Q: What does HISS give for ZnTl2SnP4 (I-42m, No. 121)?
A: The calculated smallest direct gap is 1.050 eV.

Q: What does RS-DDH give for AgAlSe2 (P-4m2)?
A: The calculated smallest direct gap is 1.785 eV.
In the lab, AgAlSe2 (I-42d) shows a band gap of 2.7 eV (powder, diffuse reflectance).

Task: estimate the DD-r2SCANH result for Na2ZnSiS4 (I-4).
Answer: calculated smallest direct gap 5.434 eV

Task: estimate the DSH result for Mg2Cd3S4Se (R3m) (-0.75% biaxial strain in the (10-10) plane).
Answer: calculated smallest direct gap 2.743 eV

Task: estimate the HSE03 result for Ga2BP3 (P3m1).
Answer: calculated smallest direct gap 1.499 eV

Q: What does HSE06 hybrid DFT give for Ga4AlP5 (Imm2) (on the lattice of Ga4AlAs5)?
A: The calculated smallest direct gap is 2.005 eV.

Task: estimate the HSE06 hybrid DFT result for Cd3STe2 (P63mc, No. 186).
Answer: calculated smallest direct gap 1.015 eV

Q: What does TASK give for rhombohedral potassium niobate (R3m, No. 160) (+3% uniaxial strain along [11-20])?
A: The calculated smallest direct gap is 4.047 eV.

Q: What does evGW0@r2SCAN give for GeZr2TiO8 (Cmm2, No. 35) (on the lattice of HfZr2TiO8)?
A: The calculated smallest direct gap is 3.969 eV.

Q: What does RS-DDH give for Na2Se (Fdd2)?
A: The calculated smallest direct gap is 3.277 eV.

Task: estimate the HISS result for Rb2OsO2F4 (C2/m, No. 12) (+2.25% shear strain between [010] and [100]).
Answer: calculated smallest direct gap 4.196 eV

Task: estimate the DFT-LDA result for Cd3SSeTe (Imm2, No. 44).
Answer: calculated smallest direct gap 0.363 eV

Q: What does r2SCAN+D3(BJ) give for LiH2N (P-421m, No. 113)?
A: The calculated smallest direct gap is 4.269 eV.

Task: estimate the GGA-PBEsol result for LiInGeF6 (P312, No. 149).
Answer: calculated smallest direct gap 3.708 eV

Task: estimate the HSE06 hybrid DFT result for Ga5Al2As4Sb3 (R3m) (-1.5% biaxial strain in the (10-10) plane, other dimensions held).
Answer: calculated smallest direct gap 0.333 eV, energy relative to the unstrained cell 5.948 meV/atom and mean in-plane stress, positive in tension -2.559 GPa

Task: estimate the HSE06 hybrid DFT result for Mg5S4Te (I-4m2).
Answer: calculated smallest direct gap 2.859 eV

Q: What does TASK give for Rb2Li2SiO4 (C2/m)?
A: The calculated smallest direct gap is 6.214 eV.

Task: estimate the AM05 result for chalcopyrite ZnSiP2 (I-42d) (-1% uniaxial strain along [110]).
Answer: calculated smallest direct gap 1.280 eV
Experimentally, unstrained ZnSiP2 (chalcopyrite, I-42d) has a smallest direct gap of 2.98 eV (A transition, pseudodirect material).

Task: estimate the HSE06 hybrid DFT result for Sr2CaGaN3 (P4/mmm, No. 123) (+3.6% shear strain between [110] and [001]).
Answer: calculated smallest direct gap 0.405 eV, energy relative to the unstrained cell 2.193 meV/atom and shear stress 1.058 GPa

Task: estimate the HSE06 hybrid DFT result for Cu2GaAlSe4 (I-4, No. 82) (+1.8% shear strain between [110] and [001]).
Answer: calculated smallest direct gap 1.775 eV, energy relative to the unstrained cell 0.935 meV/atom and shear stress 0.755 GPa

Q: What does PBEsol0 give for Sr5CaO6 (C2/m)?
A: The calculated smallest direct gap is 5.581 eV.

Q: What does r2SCAN+D3(BJ)-ATM give for K2Li2SnTe4 (Fmm2, No. 42) (+2.4% biaxial strain in the (001) plane)?
A: The calculated smallest direct gap is 1.599 eV.

Q: What does HSE06 hybrid DFT give for ordered MgTe0.25Se0.75 (Pm-3m, No. 221)?
A: The calculated smallest direct gap is 2.004 eV.

Task: estimate the HSE06 hybrid DFT result for Ga2AlB2N5 (Imm2) (at 4 GPa).
Answer: calculated smallest direct gap 4.216 eV